Calculated properties

trigonal Au₃C₆CoKN₆ in P312 was studied in r2SCAN and HSE06, where its ε_inf equals 3.34, its ionic dielectric constant equals 1.10, its real part of the refractive index equals 1.83, its optical birefringence equals 0.001, its R (below Eg) equals 0.086 and its electronic polarisability equals 32.6 Å³ per formula unit. hexagonal yttrium orthoscandate in P6₃/mmc was studied in HSE06, where its ε_inf equals 3.70, its real part of the refractive index equals 1.92, its optical birefringence equals 0.006, its R (below Eg) equals 0.100 and its electronic polarisability equals 7.64 Å³ per formula unit. Within HSE06, rhombohedral CaF₆Mo in R3̄ is found to have an ε_inf of 2.10, a real part of the refractive index of 1.45, an optical birefringence of 0.016, a R (below Eg) of 0.034 and an electronic polarisability of 8.36 Å³ per formula unit. BaHfV2O8 in P-3m1 was studied in HSE06, where its ε_inf equals 3.42, its real part of the refractive index equals 1.85, its optical birefringence equals 0.055, its R (below Eg) equals 0.089 and its electronic polarisability equals 21.2 Å³ per formula unit. Within HSE06, tetragonal stannic selenide in I4̄2d is found to have an ε_inf of 6.56, a real part of the refractive index of 2.56, an optical birefringence of 0.124, a R (below Eg) of 0.192 and an electronic polarisability of 14.2 Å³ per formula unit. In experiments on SnSe2 (CdI2 type, P-3m1), the size of the birefringence is 0.38 (single crystal, at 1000 nm). In experiments on SnSe2 (P-3m1), the electronic permittivity is 9.4 (along c) and the refractive index is 3.26 (at 589 nm, middle principal value). Within r2SCAN, double perovskite CaO₆Sr₂U is found to have an ε_inf of 3.79, an ionic dielectric constant of 10.1, a real part of the refractive index of 1.95, an optical birefringence of 0.025, a R (below Eg) of 0.103 and an electronic polarisability of 17.5 Å³ per formula unit. monoclinic P₂Se₆SmTl in P2₁ was studied in r2SCAN and r2SCAN+rVV10, where its ε_inf equals 7.46, its ionic dielectric constant equals 4.93, its real part of the refractive index equals 2.73, its optical birefringence equals 0.051, its R (below Eg) equals 0.215 and its electronic polarisability equals 42.8 Å³ per formula unit. cubic trihafnium tetranitride in I4̄3d was studied in HSE06, where its ε_inf equals 9.24, its real part of the refractive index equals 3.04, its optical birefringence equals 0.000, its R (below Eg) equals 0.255 and its electronic polarisability equals 13.2 Å³ per formula unit.